Simulation summary

compound	space group	system	method	remark	result	observed
BiSi2TaO8	I-4m2, #119	-	DFT (PBE)	-	m_h* (harmonic average over directions) 0.594 mₑ	-
hafnium titanate	P4/mmm, #123	-	MS2	doubtful: it includes the strain energy of another functional's geometry	enthalpy of formation -3.30 eV/atom	HfTiO4 (orthorhombic alpha-PbO2 type, disordered, Pbcn): formation enthalpy = -2034 kJ/mol (powder, 298 K, oxide-melt solution calorimetry with tabulated oxide enthalpies)
Mg3ZnS4	C2/m	-2.4% biaxial strain in the (010) plane	DFT-LDA	doubtful	effective mass of electrons 0.30 mₑ	-
FeCo3PdNi3	P-4m2	-	EAM (force field)	without LO-TO splitting	ω_max(Γ) 299 1/cm	-
CaCl2-type calcium bromide	-	-2.4% biaxial strain in the (100) plane	DFT (PBEsol)	-	lowest zone-center optical phonon frequency (negative if imaginary) 36.02 1/cm	-
orthorhombic platinum silicide	Pnma, #62	at 3 GPa	DFT (PBEsol)	-	longest Si–neighbour distance in the first coordination sphere 2.837 angstrom; ΔV/V_0 -1.457 %	-
SnSeS	P1, #1	+0.5% biaxial strain in the (001) plane	DFT-LDA	-	computed smallest direct gap 0.824 eV	-
BaCrB3O7	Cmme	-	DFT (r2SCAN)	-	highest spin moment of any atom 2.890 μB	-
MnFeGaAs	P2_1, #4	+1.5% biaxial strain in the (010) plane	DFT-LDA	-	magnetic moment 0.78 μB per atom	-
hexagonal boron nitride	-	-	PBE0	-	computed smallest direct gap 5.566 eV	BN (hexagonal layered, P63/mmc): smallest direct gap = 6.36 eV (film, 300 K, photocurrent excitation spectroscopy)
NiBrI	R3m, #160	-2% biaxial strain in the (0001) plane	DFT-LDA	-	magnetic moment 0.00 μB per atom	-
AlB2-type scandium diboride	-	+2% uniaxial strain along [11-20]	DFT-LDA	-	density of states N(E) averaged over approximately E_F ± 0.2 eV 0.309 states/eV per atom; mean carrier speed at the Fermi energy 5.932 10⁵ m/s	-
HfPtSe2Te2	-	sheet	DFT (PBEsol)	doubtful	ionization potential (IP) 4.71 eV	-
SnV2S6	-	2D sheet, on the lattice of SnPt2S6	WC	-	highest spin moment of any atom 0.640 μB	-
octalithium silicate	P6_3cm, #185	-	HSE06@PBE	-	computed E_g 6.36 eV	-
ScGaN2	P4/mmm, #123	-0.8% uniaxial strain along [100]	DFT (r2SCAN)	-	V/N 10.5 Å³/atom	-
LiInSe2	Pna21	-3% biaxial strain in the (010) plane, other dimensions held	r²SCAN+rVV10	-	m_h* (harmonic average over directions) 0.514 mₑ; energy relative to the unstrained structure 13.23 meV per atom; average in-plane stress (tensile positive) -2.816 GPa	-
AlBN2	Pm	+2.4% biaxial strain in the (001) plane, other dimensions held	rev-vdW-DF2	-	energy relative to the unstrained structure 13.02 meV per atom; average in-plane stress (tensile positive) 8.896 GPa	-
LiAsBr4	C2/m	-	HSE06@PBE	-	computed E_g 2.77 eV	-
AlB2N3	Amm2	at 2 GPa	HSE06@PBE	-	computed smallest direct gap 3.809 eV	-
germanium monoselenide	-	2D sheet, -1% biaxial strain in its plane	DFT (PBEsol)	-	lowest zone-center optical phonon frequency (negative if imaginary) 73.22 1/cm	-
aluminum nitride	P6_3/mmc, #194	-	DFT-LDA	-	enthalpy of formation -1.19 eV/atom	AlN (wurtzite, P63mc): formation enthalpy = -318.4 kJ/mol, or -1.65 eV/atom (300 K)
Cu2HgSiTe4	C2, #5	-	DFT (PBEsol)	doubtful: the gap is so narrow that the bands may be crossed or inverted	computed E_g 0.14 eV	-
Ga2AlAs3	P3m1, #156	+2% uniaxial strain along [11-20]	DFT (PBEsol)	-	length of lattice vector a 4.024 angstrom; c 9.812 angstrom; density ρ 4.660 g/cm^3; mean nearest-neighbour distance 2.462 angstrom; shortest Ga–X distance (X in the first shell) 2.462 angstrom; longest Ga–neighbour distance in the first coordination sphere 2.482 angstrom	-
TaSi3C4	P3m1, #156	-	SCAN	doubtful: the average over energy may be far from the value at the Fermi level itself, and can even change the other way	density of states N(E) averaged over approximately E_F ± 0.4 eV 0.132 states/eV per atom	-
MoReSe4	P-6m2, #187	-	DFT (r2SCAN)	doubtful: it includes the strain energy of another functional's geometry	enthalpy of formation -0.41 eV/atom	-
Hf3N4	I-43d	+2.4% biaxial strain in the (001) plane, other dimensions held	SevenNet-l3i5 (machine-learned potential)	-	energy relative to the unstrained structure 15.96 meV per atom; average in-plane stress (tensile positive) 6.768 GPa	-
MgCdGa4O8	F-43m	+2% biaxial strain in the (001) plane	HSE06@PBE	-	computed E_g 3.45 eV	-
AgIn2	R-3m	-	r²SCAN+rVV10	-	enthalpy of formation 0.06 eV/atom	-
Mo4SeS	P3m1	-	r²SCAN+rVV10	doubtful: it includes the strain energy of another functional's geometry	enthalpy of formation 0.11 eV/atom	-
NbFe6Ge6	P6/mmm, #191	-	DFT (PBE)	-	length of lattice vector a 5.031 angstrom; c 8.096 angstrom; density ρ 8.082 g/cm^3; mean nearest-neighbour distance 2.526 angstrom	a = 5.013, c = 8.019 Å (300 K, powder neutron diffraction)
Ga2SSe2	P3m1, #156	at 3 GPa	PBE+D3(BJ)	-	density of states N(E) averaged over approximately E_F ± 0.2 eV 0.265 states/eV per atom	-